Simulation summary

Q: What does WC give for TaNbCN (No. 156)?
A: The DOS within ~0.2 eV of EF is 0.605 states/eV per atom and the mean magnitude of the group velocity on the Fermi surface is 3.354 10⁵ m/s.

Q: What does PBEsol give for PdF2 (No. 136) (lattice parameters set to ZnF2 values)?
A: The DOS within ~0.2 eV of EF is 0.685 states/eV per atom.

Q: What does LDA give for TiB2 (No. 191) (lattice parameters set to VB2 values)?
A: The DOS within ~0.2 eV of EF is 0.093 states/eV per atom.

Task: estimate the PBEsol result for TiAl3-type NbGa3.
Answer: DOS within ~0.2 eV of EF 0.159 states/eV per atom, mean magnitude of the group velocity on the Fermi surface 3.501 10⁵ m/s, GH 97.86 GPa, Young's modulus (Voigt–Reuss–Hill average) 237.6 GPa, C11 261.8 GPa and C12 108.3 GPa

Task: estimate the r²SCAN result for NbAl (P-3m1).
Answer: DOS within ~0.2 eV of EF 0.647 states/eV per atom and mean magnitude of the group velocity on the Fermi surface 4.210 10⁵ m/s

Q: What does PBEsol+SOC give for MoVC2 (No. 164)?
A: The DOS within ~0.2 eV of EF is 0.719 states/eV per atom and the mean magnitude of the group velocity on the Fermi surface is 3.110 10⁵ m/s.

Task: estimate the PBE result for tetragonal ZrH2.
Answer: DOS within ~0.2 eV of EF 0.209 states/eV per atom, GH 33.31 GPa, Young's modulus (Voigt–Reuss–Hill average) 92.20 GPa, C11 227.5 GPa, C12 91.99 GPa and C13 104.9 GPa

Task: estimate the PBE result for face-centered cubic Ti (under biaxial strain of +1.6% in the (111) plane, other dimensions fixed).
Answer: DOS within ~0.2 eV of EF 1.790 states/eV per atom, mean magnitude of the group velocity on the Fermi surface 3.229 10⁵ m/s, ħω_p (directional average) 5.529 eV, intraband plasma energy for polarisation parallel to the basal plane 5.545 eV, c-axis Drude plasma frequency 5.496 eV and ρ0λ averaged over transport directions 5.740 10⁻¹⁶ Ω m²
When unstrained Ti (P63/mmc) is measured, the plasma energy is 2.52 eV (Drude fit by eye to infrared optical constants).

Task: estimate the PBEsol result for α-Zr (P63/mmc).
Answer: DOS within ~0.2 eV of EF 1.022 states/eV per atom, mean magnitude of the group velocity on the Fermi surface 3.340 10⁵ m/s, GH 31.68 GPa, Young's modulus (Voigt–Reuss–Hill average) 85.86 GPa, C11 144.9 GPa and C12 70.23 GPa
In the lab, Zr (P63/mmc) shows a shear modulus of 36.4 GPa (single crystal, Hill average of measured single-crystal constants), a Young's modulus of 96.5 GPa (298 K), a C11 of 143.5 GPa (hexagonal, single crystal, 298 K) and a C12 of 74 GPa (single crystal).

Task: estimate the rev-vdW-DF2 result for Nb2AsC MAX phase (P63/mmc).
Answer: DOS within ~0.2 eV of EF 0.359 states/eV per atom

Q: What does PBEsol give for VZr2CN2 (No. 156)?
A: The DOS within ~0.2 eV of EF is 0.394 states/eV per atom, the GH is 167.4 GPa, the Young's modulus (Voigt–Reuss–Hill average) is 415.2 GPa, the C11 is 469.9 GPa, the C12 is 133.1 GPa and the C13 is 184.6 GPa.

Q: What does PBEsol give for rock salt HfN (No. 225) (uniaxially strained by +1.6% along [110])?
A: The DOS within ~0.2 eV of EF is 0.302 states/eV per atom, the mean magnitude of the group velocity on the Fermi surface is 10.89 10⁵ m/s, the ħω_p (directional average) is 9.229 eV, the ρ0λ averaged over transport directions is 6.525 10⁻¹⁶ Ω m², the elastic strain energy is 3.309 meV/atom and the σ_uniaxial (tensile > 0) is 5.720 GPa.
In experiments on HfN (Fm-3m), the plasma energy is 8.01 eV (film, 295 K, Drude-Lorentz fit to published optical spectra).

Q: What does r²SCAN give for Ti2TaNbC4 (P4/mmm)?
A: The DOS within ~0.2 eV of EF is 0.292 states/eV per atom, the GH is 222.7 GPa, the Young's modulus (Voigt–Reuss–Hill average) is 534.4 GPa, the C11 is 587.7 GPa, the C12 is 177.8 GPa and the C13 is 121.5 GPa.

Task: estimate the PBEsol result for LaRuGa (No. 129).
Answer: DOS within ~0.2 eV of EF 0.467 states/eV per atom, GH 22.14 GPa, Young's modulus (Voigt–Reuss–Hill average) 59.71 GPa, C11 150.6 GPa, C12 67.62 GPa and C13 27.69 GPa

Q: What does PBEsol give for B2 CaCd?
A: The DOS within ~0.2 eV of EF is 0.690 states/eV per atom, the GH is 21.29 GPa, the Young's modulus (Voigt–Reuss–Hill average) is 53.29 GPa, the C11 is 50.98 GPa, the C12 is 28.18 GPa and the C44 is 32.30 GPa.

Task: estimate the PBEsol result for LuPd2Pb (No. 225) (lattice parameters set to LuPd2Sn values).
Answer: DOS within ~0.2 eV of EF 0.431 states/eV per atom and mean magnitude of the group velocity on the Fermi surface 6.166 10⁵ m/s

Q: What does PBEsol give for purple plague (AuAl2) (under biaxial strain of +1.6% in the (110) plane, other dimensions fixed)?
A: The DOS within ~0.2 eV of EF is 0.310 states/eV per atom, the mean magnitude of the group velocity on the Fermi surface is 10.76 10⁵ m/s, the ħω_p (directional average) is 7.593 eV, the ρ0λ averaged over transport directions is 10.16 10⁻¹⁶ Ω m², the elastic strain energy is 6.982 meV/atom and the mean in-plane stress σ∥ (positive = tensile) is 3.742 GPa.

Q: What does LDA give for rock salt CdO ((111) in-plane biaxial strain of +1.5%) (remark: doubtful)?
A: The DOS within ~0.2 eV of EF is 0.047 states/eV per atom.

Q: What does PBEsol give for L21 TiCu2In?
A: The DOS within ~0.2 eV of EF is 0.482 states/eV per atom, the mean magnitude of the group velocity on the Fermi surface is 4.435 10⁵ m/s, the GH is 52.13 GPa, the Young's modulus (Voigt–Reuss–Hill average) is 138.6 GPa, the C11 is 165.0 GPa and the C12 is 120.8 GPa.

Task: estimate the MS2 result for δ-TiH2.
Answer: DOS within ~0.2 eV of EF 0.539 states/eV per atom and mean magnitude of the group velocity on the Fermi surface 2.030 10⁵ m/s

Task: estimate the PBEsol result for NiCu2In (No. 216) (lattice parameters set to NiCu2Al values).
Answer: DOS within ~0.2 eV of EF 0.364 states/eV per atom, mean magnitude of the group velocity on the Fermi surface 9.014 10⁵ m/s, maximum site-projected spin moment 0.000 Bohr magnetons, ħω_p (directional average) 8.347 eV and ρ0λ averaged over transport directions 6.525 10⁻¹⁶ Ω m²

Q: What does PBEsol give for B2 MgAg (Pm-3m)?
A: The DOS within ~0.2 eV of EF is 0.277 states/eV per atom, the mean magnitude of the group velocity on the Fermi surface is 12.69 10⁵ m/s, the GH is 31.93 GPa, the Young's modulus (Voigt–Reuss–Hill average) is 83.57 GPa, the C11 is 90.94 GPa and the C12 is 63.77 GPa.
When it is measured, the C11 is 85.35 GPa (beta', single crystal, 200 K) and the C12 is 56.35 GPa (single crystal, 300 K, ultrasonic pulse-echo).

Q: What does SCAN give for AuAg2In (No. 156)?
A: The DOS within ~0.2 eV of EF is 0.217 states/eV per atom and the mean magnitude of the group velocity on the Fermi surface is 11.38 10⁵ m/s.

Q: What does PBEsol give for C15 LaNi2 (No. 227)?
A: The DOS within ~0.2 eV of EF is 0.592 states/eV per atom, the GH is 34.09 GPa, the Young's modulus (Voigt–Reuss–Hill average) is 93.21 GPa, the C11 is 155.2 GPa, the C12 is 97.82 GPa and the C44 is 38.25 GPa.

Q: What does PBEsol give for WTaSi (Ima2) (on the lattice of HfTaSi)?
A: The DOS within ~0.2 eV of EF is 0.781 states/eV per atom, the ħω_p (directional average) is 3.838 eV and the ρ0λ averaged over transport directions is 12.59 10⁻¹⁶ Ω m².

Task: estimate the LDA result for TiAlN2 (No. 115).
Answer: DOS within ~0.2 eV of EF 0.556 states/eV per atom and mean magnitude of the group velocity on the Fermi surface 3.095 10⁵ m/s

Q: What does r²SCAN give for fcc Cu ((001) in-plane biaxial strain of +0.8%)?
A: The DOS within ~0.2 eV of EF is 0.285 states/eV per atom, the mean magnitude of the group velocity on the Fermi surface is 11.40 10⁵ m/s, the ħω_p (directional average) is 9.260 eV, the intraband plasma energy for polarisation parallel to the basal plane is 9.267 eV, the c-axis Drude plasma frequency is 9.245 eV and the ρ0λ averaged over transport directions is 6.594 10⁻¹⁶ Ω m².
As measured, unstrained Cu (Fm-3m) has a plasma energy of 8.76 eV (Drude fit to optical data), a plasma energy of 8.7 eV (Drude fit with constant interband permittivity) and a plasma energy of 9.3 eV (bulk).

Q: What does PBEsol give for B2 CoAl (No. 221) ((111) in-plane biaxial strain of +2.25%)?
A: The DOS within ~0.2 eV of EF is 0.452 states/eV per atom, the mean magnitude of the group velocity on the Fermi surface is 3.061 10⁵ m/s, the ħω_p (directional average) is 3.993 eV, the intraband plasma energy for polarisation parallel to the basal plane is 3.982 eV, the c-axis Drude plasma frequency is 4.016 eV and the ρ0λ averaged over transport directions is 16.92 10⁻¹⁶ Ω m².

Q: What does r²SCAN give for B2 YMg (Pm-3m)?
A: The DOS within ~0.2 eV of EF is 1.119 states/eV per atom and the mean magnitude of the group velocity on the Fermi surface is 3.439 10⁵ m/s.

Task: estimate the PBE result for PdCu2Sn (No. 187).
Answer: DOS within ~0.2 eV of EF 0.467 states/eV per atom and mean magnitude of the group velocity on the Fermi surface 7.340 10⁵ m/s

Q: What does PBE+D3(BJ) give for CaSi2Ge2 (No. 164) (lattice parameters set to CaAl2Ge2 values)?
A: The DOS within ~0.2 eV of EF is 0.307 states/eV per atom.

Q: What does r2SCAN+D3(BJ)-ATM+SOC give for YMgGe (No. 194)?
A: The DOS within ~0.2 eV of EF is 0.454 states/eV per atom.